First-principles data

ordered CaSnAs0.5P0.5 in P4mm, tetragonal
functional: PBEsol
density of states within about 0.4 eV of the Fermi level: 0.229 states/eV per atom
shear modulus (Hill average): 27.80 GPa
Young's modulus (Hill average): 70.02 GPa
elastic constant C11: 83.82 GPa
elastic constant C12: 53.74 GPa
elastic constant C13: 15.14 GPa

Ba2CaIn2Sb4 in C2/m, monoclinic
functional: r2SCAN
volume: 35 Å³ per atom

YCo2Ge in Cmcm
functional: r2SCAN
net moment: 0.2 μB per atom

Na4SiGeO6 in Cm, 1 + 1 superlattice
functional: MACE-MPA-0 (machine-learned potential)
energy of formation: -2.2 eV per atom

ordered Fe2CoSi0.5Ge0.5 in P-4m2, tetragonal, (1+1) SL
functional: r2SCAN
remark: doubtful: two programs disagree under PBEsol
reflectance at 589 nm: 60.92 %
extinction coefficient at 589 nm: 3.902
extinction coefficient at 193 nm: 1.862

TaNbCr3Co in P2/c, monoclinic, (2+2) SL
functional: PBEsol
mean distance from Nb to its 16 nearest neighbours: 2.856 Å
mean distance from Ta to its 16 nearest neighbours: 2.852 Å

MnCo2Sn in P4/mmm, tetragonal
functional: BLYP
theoretical band gap: 0.0 eV

delafossite CuGaO2 in R-3m
functional: SevenNet-0 (machine-learned potential)
volume: 11 Å³ per atom
experiment: volume 11.32 Å³/atom (diffraction)

ordered Mg0.5Cd0.5Te0.5Se0.5 in P4mm, tetragonal, (2+2) SL
functional: PET-OMAD-S (machine-learned potential)
volume: 24 Å³ per atom

Mo2RhCu5 in Amm2
functional: r²SCAN+SOC
density of states within about 0.4 eV of the Fermi level: 0.778 states/eV per atom

Y2Pt2NiPdIn2 in P3m1, 1 + 1 superlattice
functional: LDA
density of states within about 0.4 eV of the Fermi level: 0.569 states/eV per atom

CoZnSn in Amm2, orthorhombic
functional: SCAN
density of states within about 0.4 eV of the Fermi level: 0.580 states/eV per atom

FeCoC in P21212, 2 + 2 superlattice
functional: HSEsol
remark: doubtful: the cell isn't fully relaxed
volume: 9 Å³ per atom

TaVPd in P21/m, monoclinic, (2+2) SL
functional: r2SCAN
mean distance from Ta to its 14 nearest neighbours: 2.928 Å
mean distance from V to its 14 nearest neighbours: 2.871 Å

CuBSeS in I212121, orthorhombic, (1+1) SL
functional: SevenNet-0+D3(BJ) (machine-learned potential)
volume: 15 Å³ per atom

MoPt3 in Pm-3m, cubic
functional: RPA@PBEsol
remark: doubtful: it includes the strain energy of another functional's geometry
energy of formation: -0.1 eV per atom

ordered PtTe0.5Se0.5S in P3m1, trigonal, (2+2) SL
functional: r²SCAN+D3(BJ)
density of states within about 0.4 eV of the Fermi level: 0.219 states/eV per atom

ordered Ba0.5Sr0.5C2 in Cm, monoclinic, (1+1) SL
functional: LDA
mean electron mass: 0.54 electron masses

HfZr2N in Cmc21
functional: BEEF-vdW
density of states within about 0.4 eV of the Fermi level: 0.686 states/eV per atom

NbB2 in R-3m
functional: r2SCAN
density of states within about 0.4 eV of the Fermi level: 0.139 states/eV per atom

Ti4CrMoCo2 in Pmma, orthorhombic, (2+2) SL
functional: PBEsol
density of states within about 0.4 eV of the Fermi level: 0.978 states/eV per atom
spin polarisation near the Fermi level: -3.15 %
largest spin moment on one atom: 0.347 μB

NpO2F2, 2D sheet, 2L, parallel, top-layer O over bottom-layer F
functional: HSE03
ionization potential: 9.4 eV

BaSrMg2Co2Ga4 in P4/mmm, 2 + 2 superlattice
functional: PBEsol
volume: 21 Å³ per atom

Er2BiSe in R-3m, rhombohedral
functional: HSE06
net moment: 1.5 μB per atom

TiRhCu2Ni2 in Imm2, orthorhombic, (1+1) SL
functional: r2SCAN
theoretical band gap: 0.0 eV

Ni3Au in C2/m, monoclinic
functional: TM
density of states within about 0.4 eV of the Fermi level: 1.244 states/eV per atom
spin polarisation near the Fermi level: -66.49 %
largest spin moment on one atom: 0.639 μB

wurtzite MgO in P63mc, hexagonal
functional: HSE06
volume: 12 Å³ per atom
experiment: MgO (Fm-3m): volume 9.34 Å³/atom (300 K, diffraction)

ordered LiLuPdSi0.5Ge0.5 in P3m1, trigonal, (3+3) SL
functional: DD-PBE0
theoretical band gap: 0.5 eV

AgCuAuI4 in I-4
functional: r2SCAN
lattice constant a: 6.207 Å
lattice constant c: 12.19 Å
density: 6.194 g/cm³
mean distance to the nearest neighbour: 2.638 Å
mean distance from I to its 3 nearest neighbours: 2.716 Å

IrRh2Al3 in P4/mmm, tetragonal
functional: PET-OMat-S (machine-learned potential)
energy of formation: -1.0 eV per atom

TiCrAu10 in Pmmm, orthorhombic, (1+1) SL
functional: PET-OMat-S (machine-learned potential)
shear modulus (Hill average): 24.84 GPa
Young's modulus (Hill average): 69.94 GPa
Poisson's ratio (Hill average): 0.408
longitudinal speed of sound in a polycrystal: 3.130 km/s
transverse speed of sound in a polycrystal: 1.234 km/s
elastic Debye temperature: 160.2 K

Pd2AuZn in P4/mmm, tetragonal
functional: PBEsol
density of states within about 0.4 eV of the Fermi level: 0.571 states/eV per atom
shear modulus (Hill average): 39.95 GPa
Young's modulus (Hill average): 111.3 GPa
elastic constant C11: 222.0 GPa
elastic constant C12: 122.9 GPa
elastic constant C13: 173.8 GPa